At the PBEsol level, Ca2ZrTiO6 (Amm2) shows an atomic volume of 12.9 Å³/atom. According to PBEsol, MoTl₆ (Fm-3m, No. 225) has a DOS within ~0.2 eV of EF of 0.982 states/eV per atom. Experimentally, AsGa (F-43m) has a formation enthalpy of -17.7 kcal/mol (298 K). At the PBE+D3(BJ) level, rock-salt AsGa shows a formation energy per atom of -0.05 eV per atom. According to rVV10, orthorhombic PdS2 (Pbca) has a ΘD (elastic) of 271.2 K. According to r2SCAN, CsCl-type AlRh has a longitudinal sound speed in the polycrystalline material of 6.601 km/s, a transverse sound velocity vt of the polycrystalline aggregate of 3.600 km/s and a ΘD (elastic) of 505.9 K. At the PBE level, AlPt₃SnZn₃ (Amm2, No. 38) (under an applied pressure of 3 GPa) shows a calculated energy band gap of 0.00 eV. At the PW91 level, ordered Ga₀.₅Al₀.₅N (Pmc2₁, No. 26) (under uniaxial strain of -1% in the [010] direction) shows a calculated energy band gap of 3.08 eV. According to vdW-DF, N₂OTi₂ (Cmc2₁, No. 36) (under uniaxial strain of -1.5% in the [100] direction) has a calculated energy band gap of 2.06 eV. At the PBE level, a two-dimensional structure of MoSe₂ (lattice parameters set to MoS₂ values) shows an E_vac − E_VBM of 5.27 eV. In the lab, LuS (Fm-3m) shows a = 5.35 Å (cubic). At the PBE level, NaCl-type LuS shows an a of 5.390 Å, a D_calc of 8.783 g/cm^3 and an average distance from each atom to its closest neighbor of 2.695 Å. At the HSE06@PBE level, Ge₂N₄Si (I-42d, No. 122) (-0.5% (001) biaxial strain) shows a calculated energy band gap of 4.19 eV. At the SCAN level, ordered Si₀.₅Ge₀.₂₅Sn₀.₂₅ (Pmma, No. 51) (uniaxially strained by +1.6% along [100], zero transverse strain) shows a DOS within ~0.2 eV of EF of 0.078 states/eV per atom. At the HSE06@PBE level, CdMgO₈W₂ (P2, No. 3) (under uniaxial strain of +3.6% in the [001] direction) shows a calculated direct gap Eg,dir of 4.845 eV. At the r2SCAN level, GeSSeSn (R3m, No. 160) (remark: doubtful) shows an effective mass of electrons of 0.27 m0. At the PBE level, GaMg₆NZn₂ (P4/mmm, No. 123) (remark: without LO-TO splitting) shows a highest-frequency Γ mode without LO–TO splitting of 631 1/cm. According to PBE, LaMn2Zn3 (Cmcm) has a largest atomic spin magnetic moment of 3.210 Bohr magnetons. At the PBE level, CaO₆Sn₂Sr (P4/mmm, No. 123) shows a calculated direct gap Eg,dir of 2.052 eV. According to PBE+U, Ba₂Cr₆O₁₅Sr (C2, No. 5) has an a of 16.78 Å, a unit-cell parameter b of 3.875 Å, a unit cell dimension c of 9.498 Å and a β (conventional cell) of 102.3 degrees. According to PBEsol, Si₂TaTi (Pmmm, No. 47) (remark: doubtful: it includes the strain energy of another functional's geometry) has a formation energy per atom of -0.45 eV per atom. Experimentally, MgO3Zn2 (alloy, P63mc) has a band gap of 3.99 eV (film, optical transmission). According to HSE06@PBE, MgO₃Zn₂ (P3m1, No. 156) (P3m1 atomic arrangement with 33% mixed pairs) has a calculated direct gap Eg,dir of 3.088 eV. At the PBEsol level, Ge₂PbSi (P3m1, No. 156) (uniaxially strained by -2.4% along [1-100], zero transverse strain) (remark: doubtful: the k-mesh, or the interpolation on it, may be too coarse) shows a DOS within ~0.2 eV of EF of 0.145 states/eV per atom. According to MACE-MPA-0 (machine-learned potential), Pb₄Se₇Sn₃ (R3m, No. 160) has an arithmetic mean of the Voigt and Reuss shear moduli of 20.80 GPa, a VRH-averaged elastic modulus E of 54.07 GPa, an energy measured from that of the R-3m ordering with an unlike-pair fraction of 43% of -0.027 meV atom⁻¹, a VRH Poisson's ratio of 0.300, a longitudinal sound speed in the polycrystalline material of 3.204 km/s and a transverse sound velocity vt of the polycrystalline aggregate of 1.714 km/s. When LaO3Sc (Pnma) is measured, the volume is 13.31 Å³/atom (diffraction). At the RPBE level, LaO₃Sc (P3m1, No. 156) shows an atomic volume of 14.7 Å³/atom. At the PBE level, Pb₂S₄SeZn₃ (R3m, No. 160) shows a harmonic mean of the directional hole effective masses of 0.408 m0.